TPSS gives hexagonal ZrCl$_3$ [P6$_3$/mcm] (remark: doubtful) an electronic DOS in a window of about ±0.4 eV centered on the Fermi energy of 0.262 states/eV per atom.
PBEsol predicts that trigonal InGaNAs(11$\bar{2}$0) [P3m1] (7.5 Å thick layer) has a valence band maximum below the vacuum level of 5.1 eV.
Tersoff (force field) predicts that Si3Ge [P-4m2] has a volume per atom of 21 Å³ per atom.
r2SCAN gives Fe-site Co in CuAl2-type Fe$_2$B (substitution level 1/16) an electronic DOS in a window of about ±0.4 eV centered on the Fermi energy of 0.483 states/eV per atom, a spin polarization P close to the Fermi level of -46.16 %, a net spin magnetization integrated over the cell of 35.92 μB and a highest spin magnetic moment among all atomic sites of 2.524 μB.
PBE predicts that tetragonal TiAuAg$_2$(110) [P4/mmm] (4.8 Å thick layer) has a magnetization M of 0.4 Bohr magnetons per atom.
As measured, Mg0.25Zn0.75S (alloy, P63mc) has a band gap of 3.95 eV (film, 300 K, optical transmission). HSE06 gives S-site As (site 2 of 4) in trigonal ordered Mg$_{0.25}$Zn$_{0.75}$S [P3m1] (6.25% As doping) a calculated widest band gap in the vicinity of the Fermi level of 2.578 eV and a calculated energy of the lowest unoccupied state relative to the highest occupied state of 0.000 eV.
PBE gives the (110) surface of zinc-blende CdSe [F-43m] (6.6 Å film) a surface energy σ of 0.3 J m⁻².
PBE+D3(BJ) predicts that In-site Zn in rhombohedral ordered In$_{0.5}$Ga$_{0.5}$Se [R3m] (substitution level 1/7) has an a-axis length of 3.899 Å, a c lattice constant of 23.82 Å, an average nearest-neighbor distance at the 4-coordinate dopant site of 2.462 Å and a volume change per atom of -1.987 %.
r2SCAN+rVV10 gives InGaBN3 [P63/m] (remark: doubtful: it includes the strain energy of another functional's geometry) an E$_{form}$ of -0.4 eV/atom.
PBE gives a neutral vacant Ga site (site 2 of 2) in defect chalcopyrite ZnGa$_2$Te$_4$ (35 atoms/cell) a net spin magnetization integrated over the cell of 0.998 μB and a highest spin magnetic moment among all atomic sites of 0.234 μB.
PBE+D3(BJ) predicts that monoclinic HfTiN$_2$BrCl [Pm] (remark: doubtful) has an electron band mass of 0.50 mₑ.
PBEsol predicts that neutral H in an interstitial position (Hᵢ) in InGaAl₂O₆ [R3, #146] (40-atom supercell, referenced to the pure elements) (remark: doubtful: it includes the strain energy of another functional's geometry) has a defect formation enthalpy ΔH$_f$ of 2.1 eV.